BaZn2(BO3)2 (P212121): theory against experiment

Volume. Calculations give 12.85 Å³/atom with HSE06 and 12.63 Å³/atom with r²SCAN. Experiment gives 12.63 Å³/atom (diffraction).